Simulation summary

According to DFT-r2SCAN, MgRu₄Si₃ [P4/mmm] has a bulk modulus B0 of 243 GPa.
At the r2SCAN+rVV10 level, gadolinium arsenide (GdAs) [Fm-3m] shows a bulk modulus B0 of 80 GPa.
According to DFT-r2SCAN, Ir₅PdAl₆ [Cmmm] has a bulk modulus B0 of 235 GPa.
According to r2SCAN+U, LaCuZnFeO₆ [Pc] has a bulk modulus B0 of 129 GPa.
According to DFT-r2SCAN, CrPd₅S [P4/mmm] has a bulk modulus B0 of 157 GPa.
At the r2SCAN+U level, Ba7Ca2Mn5O20 [R-3m] shows a bulk modulus B0 of 95 GPa.
At the DFT-r2SCAN level, La₃Ni₁₃B₂ [P6/mmm] shows a bulk modulus B0 of 151 GPa.
According to DFT-r2SCAN, Sc₄IrAg₃ [P4/mmm] has a bulk modulus B0 of 103 GPa.
At the r2SCAN+U+rVV10 level, Rb4MnBr6 [R-3c] shows a bulk modulus B0 of 17 GPa.
At the DFT-r2SCAN level, Na₂US₃ [C2/m] shows a bulk modulus B0 of 41 GPa.
At the DFT-r2SCAN level, Ag8In [I4/mmm] shows a bulk modulus B0 of 99 GPa.
At the DFT-r2SCAN level, B2 cobalt monosilicide shows a bulk modulus B0 of 216 GPa. In the lab, CoSi (P213) shows a bulk modulus of 207 GPa.